Calculations on Sn₄ZrS₉Te (space group P3m1, #156) with HSE06+D3(BJ) yield a minimum optical phonon frequency ω_min at the Γ point (imaginary modes negative) of 17.07 1/cm.
With LDA, we obtain for ordered Sc₀.₂₅Ga₀.₅Al₀.₂₅N (space group P3m1, #156) (-4.5% biaxial strain parallel to (0001), zero out-of-plane strain) a calculated band gap of 2.46 eV.
Calculations on Hf₂MoN (space group Immm, #71) with N12 yield a minimum optical phonon frequency ω_min at the Γ point (imaginary modes negative) of 139.1 1/cm.
Calculations on PbHg2ZnTe4 (space group R3m) with HSE06 yield a calculated band gap of 0.96 eV.
Calculations on Nb₃B₄ (space group Immm, #71) ((100) biaxial strain, ε = -2.4%) with mBEEF yield an average DOS within approximately ±0.2 eV of the Fermi level of 0.267 states/eV per atom, an energy difference ΔE with respect to the unstrained lattice of 25.50 meV/atom and an average in-plane stress (tensile positive) of -16.93 GPa.
Calculations on Nb4AuSiC2 (space group P-6m2) with r²SCAN yield a calculated band gap of 0.00 eV.
Calculations on ordered MgAs₀.₅P₃.₅ (space group P1, #1) with BEEF-vdW yield a compression modulus of 56 GPa.
Calculations on CN (space group Pnnm) (+1% uniaxial strain along [010], other dimensions held) with B3LYP (remark: without LO-TO splitting) yield a highest phonon wavenumber at q = 0 (without LO–TO splitting) of 1354 1/cm. When unstrained CN (Pbca) is measured, the highest zone-centre phonon is 2340 cm⁻¹ (20 K, Raman spectroscopy).
Calculations on Cs₂PdO₂ (space group Cmc2₁, #36) with LDA (remark: doubtful: it includes the strain energy of another functional's geometry) yield a formation energy from the elements of -1.21 eV atom⁻¹.
With BEEF-vdW, we obtain for Ta2Hf3VC3 (space group P3m1) a cell volume per atom of 14.6 Å^3/atom.
With MS-PBEl, we obtain for In₃AuSb₄ (space group I4̄2m, #121) (in the unit cell of In₃GaSb₄) an average DOS within approximately ±0.2 eV of the Fermi level of 0.587 states/eV per atom.
With r²SCAN, we obtain for ordered Mg₀.₇₅Zn₀.₂₅S₀.₇₅Se₀.₂₅ (space group P3m1, #156) a minimum optical phonon frequency ω_min at the Γ point (imaginary modes negative) of 50.06 1/cm.